Calculated properties

Within rVV10, tetragonal GaPSe4 (space group P-42c, tetragonal) (at 1.5 GPa) (remark: without LO-TO splitting) is found to have a top optical phonon of 413 cm⁻¹.
Within GGA-PBEsol, trigonal In3TeSeS (space group P3m1, trigonal) (remark: without LO-TO splitting) is found to have a top optical phonon of 150 cm⁻¹.
Within GGA-PBEsol, tetragonal Co3GaAl2 (space group P4/mmm, tetragonal) (remark: without LO-TO splitting) is found to have a top optical phonon of 400 cm⁻¹.
hexagonal YTiB4 (space group P6/mmm, hexagonal) was studied in HSE12 (remark: without LO-TO splitting), where its top optical phonon equals 835 cm⁻¹.
Within r²SCAN, Cu2GeS2Se (space group Imm2) (+1% biaxial strain in the (001) plane) (remark: without LO-TO splitting) is found to have a top optical phonon of 379 cm⁻¹.
rhombohedral LaMgAuAg (space group R3m, rhombohedral) was studied in MACE-MPA-0 (machine-learned potential) (remark: without LO-TO splitting), where its top optical phonon equals 213 cm⁻¹.
Within HSE12s+SOC, tetragonal TiAuIn2 (space group P4/mmm, tetragonal) (-1.2% axial strain in the [001] direction) (remark: without LO-TO splitting) is found to have a top optical phonon of 239 cm⁻¹.
trigonal MgZrTeO6 (space group P312, trigonal) (+3% equibiaxial strain in (11-20), other strain components zero) was studied in r²SCAN (remark: without LO-TO splitting), where its top optical phonon equals 655 cm⁻¹.
rhombohedral NaAg2InCl6 (space group R3, rhombohedral) was studied in PET-OMat-S (machine-learned potential) (remark: without LO-TO splitting), where its top optical phonon equals 251 cm⁻¹.
Within SevenNet-0 (machine-learned potential), rhombohedral Ag8SF6 (space group R-3, rhombohedral) (remark: without LO-TO splitting) is found to have a top optical phonon of 284 cm⁻¹.
Within GGA-PBEsol, rhombohedral Ga5P2AsSb2 (space group R3m, rhombohedral) (remark: without LO-TO splitting) is found to have a top optical phonon of 351 cm⁻¹.
Within r²SCAN, monoclinic Rb2InAlS4 (space group P2/m, monoclinic) (remark: without LO-TO splitting) is found to have a top optical phonon of 344 cm⁻¹.
ε-Cu3Sn (space group Pmmn, orthorhombic) (under biaxial strain of -2.4% in the (010) plane) was studied in r²SCAN (remark: without LO-TO splitting), where its top optical phonon equals 238 cm⁻¹.
tetragonal Ir3Ga2Al (space group P4/mmm, tetragonal) (under biaxial strain of -0.75% in the (001) plane) was studied in SevenNet-0 (machine-learned potential) (remark: without LO-TO splitting), where its top optical phonon equals 324 cm⁻¹.
Within r²SCAN, CsBrF2 (space group Pnnm) (at 6 GPa) (remark: without LO-TO splitting) is found to have a top optical phonon of 454 cm⁻¹.
Within BEEF-vdW, hexagonal MoNi3 (space group P63/mmc, hexagonal) (remark: without LO-TO splitting) is found to have a top optical phonon of 258 cm⁻¹.
Within PET-MAD-S 1.6+D3(BJ) (machine-learned potential), Ba2SrNP (space group P4/mmm) (remark: without LO-TO splitting) is found to have a top optical phonon of 220 cm⁻¹.
Within rVV10, rhombohedral ZrTe2 (space group R-3m, rhombohedral) (under biaxial strain of +1% in the (0001) plane) (remark: without LO-TO splitting) is found to have a top optical phonon of 197 cm⁻¹.
tetragonal RuRh4Al5 (space group P4/m, tetragonal) was studied in MACE-MPA-0 (machine-learned potential) (remark: without LO-TO splitting), where its top optical phonon equals 346 cm⁻¹.
tetragonal MnFe2Al3 (space group P4/mmm, tetragonal) was studied in PET-OMat-S (machine-learned potential) (remark: without LO-TO splitting), where its top optical phonon equals 342 cm⁻¹.
Measurements on WSSe (P3m1) find a highest zone-centre phonon of 422 cm⁻¹ (film, 1 layer, 10 K, Raman). hexagonal WSSe (space group P-6m2, hexagonal) was studied in DFT-LDA (remark: without LO-TO splitting), where its top optical phonon equals 431 cm⁻¹.
hexagonal CoPd5 (space group P-62m, hexagonal) (under biaxial strain of +1.5% in the (10-10) plane) was studied in GGA-PBEsol (remark: without LO-TO splitting), where its top optical phonon equals 218 cm⁻¹.
Within r²SCAN, cubic TiRuAl2 (space group F-43m, cubic) (at 12 GPa) (remark: without LO-TO splitting) is found to have a top optical phonon of 421 cm⁻¹.
Experimentally, unstrained TiO2 (anatase, I41/amd) has a highest zone-centre phonon of 639 cm⁻¹ (powder, Raman). anatase (TiO2) (+1% axial strain in the [110] direction) was studied in GGA-PBEsol (remark: without LO-TO splitting), where its top optical phonon equals 616 cm⁻¹.
Within PET-MAD-S 1.6 (machine-learned potential), rhombohedral CsBiSeTe (space group R3m, rhombohedral) (remark: without LO-TO splitting) is found to have a top optical phonon of 138 cm⁻¹.
tetragonal CaPtGeH (space group P4/nmm, tetragonal) was studied in GGA-PBEsol (remark: without LO-TO splitting), where its top optical phonon equals 917 cm⁻¹.
D03 Fe3Ga (space group Fm-3m, cubic) (sheared by +4.5% between the [001] and [110] axes) was studied in r²SCAN (remark: without LO-TO splitting), where its top optical phonon equals 312 cm⁻¹.
orthorhombic RbCu2VS4 (space group Ama2, orthorhombic) was studied in GGA-PBEsol (remark: without LO-TO splitting), where its top optical phonon equals 484 cm⁻¹.
Within HSE, OsPdBi (space group F-43m) (remark: without LO-TO splitting) is found to have a top optical phonon of 181 cm⁻¹.
Within HISS, tetragonal Y2BiO2 (space group I4/mmm, tetragonal) (+3% axial strain in the [100] direction) (remark: without LO-TO splitting) is found to have a top optical phonon of 548 cm⁻¹.
Hf2ZrGa3Al6 (space group Fmmm) (at 6 GPa) was studied in r²SCAN (remark: without LO-TO splitting), where its top optical phonon equals 368 cm⁻¹.
Within GGA-PBEsol, hexagonal Ta4ZnC2S (space group P-6m2, hexagonal) (remark: without LO-TO splitting) is found to have a top optical phonon of 691 cm⁻¹.